Pt8Sn (I4/mmm)
functional: r²SCAN
lattice constant a: 8.421 Å
c lattice constant: 3.995 Å
mass density: 19.68 g cm⁻³
⟨dNN⟩: 2.804 Å

Sr2CuO2I (R-3m), -1.6% biaxial strain in the (0001) plane
functional: HSE06
lattice constant a: 4.021 Å
c lattice constant: 30.30 Å
mass density: 4.670 g cm⁻³
⟨dNN⟩: 2.288 Å
shortest Sr nearest-neighbour distance: 2.417 Å
distance from strontium to the furthest atom in its first coordination sphere: 2.417 Å

Cd3HgSSe3 (Pm)
functional: HSE06
lattice constant a: 7.029 Å
b: 4.311 Å
c lattice constant: 7.465 Å
mass density: 5.923 g cm⁻³
⟨dNN⟩: 2.610 Å
lattice angle β of the conventional cell: 90.02 degrees

Cd4SnO5 (R3m), at 8 GPa
functional: r²SCAN
lattice constant a: 3.620 Å
c lattice constant: 40.24 Å
mass density: 7.075 g cm⁻³
⟨dNN⟩: 2.147 Å
average of the 4 shortest interatomic distances from the Sn site: 2.113 Å

VCl3 (R-3)
functional: r2SCAN+rVV10
lattice constant a: 5.990 Å
c lattice constant: 17.16 Å
mass density: 2.938 g cm⁻³
⟨dNN⟩: 2.377 Å
lab value: a = 6.012 Å (BiI3 type), density = 2.87 g/cm³ (X-ray density)

Zr4MoGa3 (I4/mcm), at 16 GPa
functional: r²SCAN
lattice constant a: 10.34 Å
c lattice constant: 5.074 Å
mass density: 8.204 g cm⁻³
⟨dNN⟩: 2.669 Å
shortest Ga nearest-neighbour distance: 2.537 Å
distance from gallium to the furthest atom in its first coordination sphere: 2.931 Å

C8H18As2O4 (C2/m)
functional: HSE06+D3
remark: doubtful: two programs disagree under rVV10
lattice constant a: 13.06 Å

CoAg2Ni6Cu6 (Fmm2), at 2 GPa
functional: PBEsol
lattice constant a: 3.610 Å
b: 10.84 Å
c lattice constant: 17.61 Å
mass density: 9.718 g cm⁻³
⟨dNN⟩: 2.451 Å
shortest Ag nearest-neighbour distance: 2.520 Å

Mn2Co4SiGe (P4/mmm), +1% biaxial strain in the (001) plane
functional: r²SCAN
lattice constant a: 4.021 Å
c lattice constant: 5.585 Å
mass density: 8.207 g cm⁻³
⟨dNN⟩: 2.439 Å
shortest Co nearest-neighbour distance: 2.430 Å
distance from cobalt to the furthest atom in its first coordination sphere: 2.857 Å

TiMo3 (Fm-3m), at 5 GPa
functional: r²SCAN
lattice constant a: 6.246 Å
mass density: 9.150 g cm⁻³
⟨dNN⟩: 2.705 Å
average of the 8 shortest interatomic distances from the Ti site: 2.705 Å

C8H7ClO2Ru (P-1), +3% biaxial strain in the (001) plane
functional: r2SCAN+D3(BJ)
lattice constant a: 6.939 Å
b: 7.794 Å
c lattice constant: 9.233 Å
mass density: 1.981 g cm⁻³
⟨dNN⟩: 1.225 Å
shortest Ru nearest-neighbour distance: 1.858 Å

Fe2Co3Cu3 (P-4m2), -1% uniaxial strain along [110]
functional: PBEsol
lattice constant a: 3.536 Å
c lattice constant: 6.981 Å
mass density: 9.116 g cm⁻³
⟨dNN⟩: 2.470 Å
shortest Fe nearest-neighbour distance: 2.455 Å
distance from iron to the furthest atom in its first coordination sphere: 2.513 Å

BiNbO4 (Cmc21), -0.75% biaxial strain in the (001) plane
functional: HSE06
lattice constant a: 3.863 Å
b: 15.04 Å
c lattice constant: 5.695 Å
mass density: 7.346 g cm⁻³
⟨dNN⟩: 1.997 Å
shortest O nearest-neighbour distance: 1.830 Å
lab value: unstrained BiNbO4 (phase not stated): density = 7.297 g/cm³ (from XRD lattice parameters)

La8Pt2Se2TeS3 (C2/m)
functional: r²SCAN
lattice constant a: 14.99 Å
b: 8.471 Å
c lattice constant: 8.639 Å
mass density: 6.940 g cm⁻³
⟨dNN⟩: 2.968 Å
lattice angle β of the conventional cell: 124.8 degrees

C8H20Cl4Se2Sn (P21/c), at 1 GPa
functional: r2SCAN+D3(BJ)
lattice constant a: 6.851 Å
b: 11.19 Å
c lattice constant: 10.01 Å
mass density: 2.332 g cm⁻³
⟨dNN⟩: 1.332 Å
shortest Se nearest-neighbour distance: 1.960 Å
lab value: C8H20Cl4Se2Sn (P21/c): a = 7.124, b = 11.536, c = 10.243 Å (single crystal, 120 K, single-crystal X-ray diffraction, on the paper's own axes)

Y5Ge2O12 (C2/m), -1.2% uniaxial strain along [100]
functional: r²SCAN
lattice constant a: 12.09 Å
b: 5.756 Å
c lattice constant: 7.220 Å
mass density: 5.397 g cm⁻³
⟨dNN⟩: 2.071 Å
shortest Y nearest-neighbour distance: 2.258 Å